Computed values

Crystal & Space group & Case & Functional & Remark & Calculated band gap [eV] & lab value \\
\hline
BiSb3 & R3m & - & DFT-PBE & - & 0.00 & - \\
ordered Zr0.5Hf0.5N & P-6m2 & - & DFT-HSE06 & - & 0.00 & - \\
Mg2TiGeO6 & R3 & - & RPBE & - & 3.49 & - \\
Cd2Zn3Se4Te & Imm2 & (100) surface, 4.2 Å film & LAK & - & 2.36 & - \\
ordered WSe1.5Te0.5 & C2/m & - & HSE06@PBE & - & 1.15 & - \\
HgZnSnSe2S2 & C2 & - & DFT-HSE06 & - & 1.86 & - \\
GeBiSbTe4 & R3m & sheet, 1 layer & LAK & - & 0.69 & bulk GeBiSbTe4 (trigonal, R-3m): band gap = 0.2 eV \\
Hg2MgS2Se & I-4m2 & (100) surface, 4.2 Å film & HSE03 & - & 2.16 & - \\
Al & - & (10-10) surface slab, thickness ~7 Å, Ag replacing the outermost Al atoms & RPBE & - & 0.00 & - \\
(010) In2Ga2As3Sb surface & Cm & d_slab = 8.5 Å & DFT-PBEsol & - & 0.89 & - \\
alpha-GeSe & Pnma & - & rev-vdW-DF2 & - & 0.65 & band gap = 1.0 eV (single crystal, optical absorption) \\
Sb4Se3Te3 & C2/m & - & PBE0@PBE & doubtful: the gap is so narrow that the bands may be crossed or inverted & 0.09 & Sb2Se1.5Te1.5 (alloy): optical gap = 0.09 eV (optical properties) \\